Calculated properties

compound & space group & system & method & remark & result & experimental value \\
\hline
PdPtSbSn & P3m1 & - & PET-OMAD-S (machine-learned potential) & - & E_form -0.51 eV per atom & - \\
CoAl2O4 & Fd-3m & +2.4% biaxial strain in the (001) plane & PET-OMat-S (machine-learned potential) & - & strain energy per atom 7.862 meV/atom; average of the two in-plane principal stresses (tension taken as positive) 5.328 GPa & - \\
HfZrC2 & No. 166 & biaxial ε_∥ = -0.5%, (0001) plane & PET-OMAD-S (machine-learned potential) & - & cell volume per atom 12.4 Å^3/atom & - \\
Pb2BiTaS6 & No. 12 & - & LAK & - & conduction-band effective mass 0.33 m0 & - \\
CrTiMoN3 & No. 156 & using the CrTiZrN3 cell parameters & r²SCAN & - & density of states within about 0.2 eV of the Fermi energy 0.416 states/eV per atom; spin polarisation of the electronic states near the Fermi level -9.54 %; maximum site-projected spin moment 2.844 Bohr magnetons & - \\
Mg2SSe & P-4m2 & - & GGA-PBE & - & lowest zone-centre optic mode frequency (negative when imaginary) 103.1 cm-1; average high-frequency dielectric constant 4.343; directionally averaged long-wavelength refractive index 2.084; birefringence n_∥ − n_⊥ relative to the optic axis 0.001 & - \\
Pb2ZrTiO6 (PZT 50/50) & No. 99 & -1% [001] uniaxial strain & GGA-PBE & - & low-frequency dielectric constant 92.3 & PbZr0.5Ti0.5O3 (tetragonal perovskite, mainly c-axis oriented, slight rhombohedral content, P4mm): static permittivity = 250 (film, along c, 300 K, LCR meter) \\
InSn & No. 194 & - & WC & - & cell volume per atom 28.7 Å^3/atom & - \\
CdZnSe2 & No. 156 & - & PBE+D3(BJ) & without LO-TO splitting & top zone-centre optical mode 212 cm-1 & - \\
In2AlSb3 & No. 164 & - & PET-OMat-S (machine-learned potential) & - & elastic tensor component C11 54.70 GPa; elastic tensor component C12 34.20 GPa; elastic tensor component C13 44.29 GPa; elastic tensor component C33 49.85 GPa; elastic tensor component C44 19.69 GPa & - \\
Co2PdPtNi2 & No. 156 & +0.8% [0001] uniaxial strain & EAM (force field) & - & strain energy per atom 0.507 meV/atom; longitudinal stress in uniaxial tension (+) or compression (−) 1.641 GPa & - \\
MoAl & No. 65 & - & PET-OMAD-S (machine-learned potential) & without LO-TO splitting & top zone-centre optical mode 363 cm-1 & - \\
CdHg2Te3 & No. 5 & - & GGA-PBEsol & - & lattice parameter a 7.773 angstrom; b lattice parameter 4.527 angstrom; c-axis lattice parameter 10.20 angstrom; mass density 8.296 g/cm³; mean nearest-neighbour (NN) spacing 2.744 angstrom; conventional unit-cell parameter β 91.98 deg & - \\
10H-zinc sulfide & No. 186 & biaxial ε_∥ = -0.8%, (10-10) plane & PET-MAD-S 1.6 (machine-learned potential) & - & cell volume per atom 19.4 Å^3/atom & unstrained ZnS (10-layer polytype, P63mc): volume = 19.76 Å³/atom (diffraction) \\
MgI2 (magnesium iodide) & - & sheet & r²SCAN & - & mean nearest-neighbour (NN) spacing 2.750 angstrom; distance between the outermost atomic planes 3.349 angstrom; lattice parameter a 4.364 angstrom; avg. NN distance at the Mg site (4 neighbors) 2.750 angstrom & - \\
Ba4Ti2PtO10 & No. 64 & +2% [010] uniaxial strain & HSE06 & - & calculated band gap 3.70 eV & - \\